ordered Pd₂Ge₀.₅Si₀.₅ [P6̄m2]
functional: PBE
density of states within about 0.2 eV of the Fermi energy: 0.509 states/eV per atom

Na₂MgFeF₇ weberite
functional: r2SCAN
magnetic moment: 0.46 Bohr magnetons per atom

Fe₂Ni₅ [R3̄m], +0.75% isotropic strain within the (112̄0) plane
functional: PBEsol
length of lattice vector c: 42.85 Å
volumetric mass density: 8.981 g/cm³
mean NN distance: 2.445 Å
min. Fe–1NN distance: 2.445 Å
distance from Fe to its farthest first-shell neighbor: 2.594 Å
perpendicular strain ε⊥ along the (112̄0) normal: -0.558 %

NbSTe [R3m]
functional: PET-OMAD-S (machine-learned potential)
average volume per atom: 21.7 Å3/atom

VRuN [I-4m2]
functional: r2SCAN
heat of formation: -0.40 eV/atom

MgAl₂SnO₆ [P3̄m1], -1% isotropic strain within the (0001) plane
functional: MACE-MPA-0+D3(BJ) (machine-learned potential)
strain energy: 2.495 meV atom⁻¹
mean biaxial stress (tension positive): -3.681 GPa

MgTe [P63mc]
functional: LAK
electron effective mass m*: 0.20 mₑ

WSiC₂ [Cm]
functional: r2SCAN
density of states within about 0.4 eV of the Fermi energy: 0.315 states/eV per atom

Al₃P₂As [Imm2]
functional: PET-MAD-S 1.6 (machine-learned potential)
average volume per atom: 21.3 Å3/atom

WVS₂Se₂ [P3m1]
functional: LDA
magnetic moment: 0.00 Bohr magnetons per atom

HfNb₂MoN₄ [Cm], uniaxial [001] strain of +1.5%
functional: PBE
calculated energy gap: 0.00 eV

ordered HfS₁.₅Se₀.₅, 2D sheet
functional: SevenNet-l3i5 (machine-learned potential)
heat of formation: -1.53 eV/atom

Co₂PdPtNi₂ [P3m1]
functional: PBEsol
average volume per atom: 12.2 Å3/atom

TeMoS₆ [P4/mmm], pressure: 4 GPa
functional: PET-OMat-S (machine-learned potential)
average volume per atom: 27.5 Å3/atom

Hf₂Si₃C₅ [R3m]
functional: PBE
electron effective mass m*: 0.74 mₑ

HgGeSe₂ [Pmn2₁], +2.4% isotropic strain within the (001) plane
functional: SCAN
remark: doubtful: it relaxed to a cell whose proportions differ from the given one's by over 8%
strain energy: 3.870 meV atom⁻¹
mean biaxial stress (tension positive): 1.194 GPa

LiAgCuSe₂ [C2/m]
functional: PBE
heat of formation: -0.22 eV/atom

Cu₂CdTiTe₄ [I4̄2m]
functional: PBEsol
remark: doubtful: the gap is so narrow that the bands may be inverted
electron effective mass m*: 0.71 mₑ

TiO2-II [Pbcn], +0.8% uniaxial strain along [001]
functional: Buckingham (force field)
average volume per atom: 10.0 Å3/atom
measured: unstrained TiO2 (P42/mnm): volume = 10.39 Å³/atom (300 K, diffraction)

α-aluminum oxide [R3̄c], pressure: 5 GPa
functional: PET-MAD-S 1.6 (machine-learned potential)
average volume per atom: 8.3 Å3/atom
measured: Al2O3 (R-3c) at ambient pressure: volume = 8.47 Å³/atom (300 K, diffraction)

ordered MoSe₁.₅Te₀.₅ [P3m1]
functional: HSE06
calculated smallest valence-to-conduction band gap at the same k-point: 1.498 eV
measured: MoSe1.5Te0.5 (alloy, P63/mmc): optical gap = 1.42 eV (1 layer, photoluminescence peak)

RuOs [Cmmm], on the lattice of RuFe
functional: optB88-vdW
magnetic moment: 0.00 Bohr magnetons per atom

ordered Ge₀.₅Si₀.₅O₂ [F4̄3m]
functional: PBE
heat of formation: -2.10 eV/atom

lithium bismuthate [R3̄c], -1% isotropic strain within the (0001) plane
functional: mBJ
calculated energy gap: 1.17 eV
measured: unstrained LiBiO3 (Pccn): band gap = 1.63 eV

C54-titanium disilicide, uniaxial [010] strain of +2.4%
functional: LDA
remark: doubtful: the average over energy may be far from the value at the Fermi level itself, and can even change the other way
density of states within about 0.2 eV of the Fermi energy: 0.386 states/eV per atom

NaCuSnN₂ [P4̄m2]
functional: PBEsol
remark: without LO-TO splitting
highest optical phonon frequency at Γ: 422 1/cm

Sc₆InAlN₈ [Pmmm]
functional: PET-OMat-S+D3(BJ) (machine-learned potential)
heat of formation: -1.70 eV/atom

MgFeO₂ [R3̄m]
functional: HSE03
magnetic moment: 1.00 Bohr magnetons per atom

RuCoAl₂ [P4/mmm]
functional: PBEsol
lattice constant a: 4.100 Å
length of lattice vector c: 2.950 Å
volumetric mass density: 7.168 g/cm³
mean NN distance: 2.525 Å
min. Al–1NN distance: 2.525 Å
distance from Al to its farthest first-shell neighbor: 2.525 Å

alarsite (aluminium arsenate)
functional: PBE+D3(BJ)
calculated smallest valence-to-conduction band gap at the same k-point: 4.075 eV

SnZnTe₂, 2D sheet
functional: r2SCAN
remark: doubtful
conduction band minimum below the vacuum level: 4.70 eV

InGa₃As₃Sb [Cm], uniaxial [001] strain of +1.5%
functional: r2SCAN
distance from As to its farthest first-shell neighbor: 2.632 Å
⟨ε⊥⟩: -0.343 %